DFT results

Crystal	Space group	Functional	Average volume per atom [A^3/atom]	lab value
C	Ia-3	LDA	5	C (Fd-3m): volume 5.67 Å³/atom (303 K, diffraction)